{"compound": "Sr3N2", "space_group": "Ia-3, No. 206", "method": "HSE06", "calculated least direct gap [eV]": 1.21}
{"compound": "Ba2P7Br", "space_group": "P21/m, No. 11", "method": "HSE06", "calculated least direct gap [eV]": 2.65}
{"compound": "InGeSe", "space_group": "R-3m", "method": "HSE06", "calculated least direct gap [eV]": 0.69, "calculated band gap with spin-orbit coupling [eV]": 0.66}
{"compound": "Ba3Lu2O6", "space_group": "I4/mmm, No. 139", "method": "HSE06", "calculated least direct gap [eV]": 3.87}
{"compound": "GeSi7", "space_group": "P-43m, No. 215", "method": "HSE06", "calculated least direct gap [eV]": 0.96}
{"compound": "Li2Cd2O3", "space_group": "C2/m", "method": "HSE06", "calculated least direct gap [eV]": 1.82}
{"compound": "AgZn3GaS5", "space_group": "P1, No. 1", "method": "HSE06", "calculated least direct gap [eV]": 2.91}
{"compound": "SrSnS3", "space_group": "Pnma", "method": "HSE06+D3", "calculated least direct gap [eV]": 1.94, "density [g/cm³]": 4.64, "energy above competing phases [meV/atom]": -32}
{"compound": "SrV2O6", "space_group": "Pbcn, No. 60", "method": "HSE06", "calculated least direct gap [eV]": 3.62, "density [g/cm³]": 4.26, "energy above competing phases [meV/atom]": 56}
{"compound": "Li6FeH8", "space_group": "Fm-3m, No. 225", "method": "HSE06", "calculated least direct gap [eV]": 3.11}
{"compound": "As2Se5", "space_group": "Fdd2, No. 43", "method": "HSE06", "calculated least direct gap [eV]": 2.46}
{"compound": "SbSOF9", "space_group": "Pnma, No. 62", "method": "HSE06", "calculated least direct gap [eV]": 7.22}
{"compound": "Ba2Cu2O3", "space_group": "C2/m", "method": "HSE06", "calculated least direct gap [eV]": 3.63}
{"compound": "SnBi4Po7", "space_group": "P-3m1", "method": "HSE06", "calculated least direct gap [eV]": 0.08}
{"compound": "Ag2InAlTe4", "space_group": "I-4, No. 82", "method": "HSE06", "calculated least direct gap [eV]": 1.52}
{"compound": "Mn2Sn3O8", "space_group": "C2/m, No. 12", "method": "HSE06", "calculated least direct gap [eV]": 2.37}
{"compound": "InAl2P3", "space_group": "Cc, No. 9", "method": "HSE06", "calculated least direct gap [eV]": 2.50}
{"compound": "LaAgNb2O7", "space_group": "P4/mmm, No. 123", "method": "HSE06", "calculated least direct gap [eV]": 3.33}
{"compound": "Ag2HgSnSe2S2", "space_group": "C2", "method": "r²SCAN+rVV10", "calculated least direct gap [eV]": 0.22}
{"compound": "hexagonal FeInO3", "method": "r²SCAN+U", "calculated least direct gap [eV]": 2.06}
{"compound": "triclinic CuV2O6", "method": "HSE06", "calculated least direct gap [eV]": 3.37}
{"compound": "PbZrO4", "space_group": "I41/a, No. 88", "method": "r2SCAN", "calculated least direct gap [eV]": 2.05}
{"compound": "ZnIn2SnO6", "space_group": "R3, No. 146", "method": "HSE06", "calculated least direct gap [eV]": 3.05}
{"compound": "LaCd3As3", "space_group": "Ama2, No. 40", "method": "HSE06", "calculated least direct gap [eV]": 1.10}
{"compound": "Ba(OH)Br", "space_group": "Pnma, No. 62", "method": "HSE06", "calculated least direct gap [eV]": 5.75}
{"compound": "LaBi3Te6", "space_group": "P21/m, No. 11", "method": "HSE06", "calculated least direct gap [eV]": 1.13}
{"compound": "NaCl-type MgTe", "method": "HSE06", "calculated least direct gap [eV]": 3.10, "experiment": "MgTe (F-43m): band gap 3.5 eV (quoted in the Experimental column of Table 1)"}
{"compound": "SrPbMnS4", "space_group": "Fdd2", "method": "HSE06", "calculated least direct gap [eV]": 1.95}
{"compound": "YSb3Te6", "space_group": "R3m", "method": "HSE06", "calculated least direct gap [eV]": 0.84, "calculated band gap with spin-orbit coupling [eV]": 0.40}
{"compound": "InAsS3", "space_group": "Cm", "method": "HSE06", "calculated least direct gap [eV]": 2.00}
{"compound": "ZnGa2SiAs4", "space_group": "I-42m, No. 121", "method": "HSE06", "calculated least direct gap [eV]": 1.68}
{"compound": "Ga2SnO4", "space_group": "Ama2, No. 40", "method": "HSE06", "calculated least direct gap [eV]": 4.22}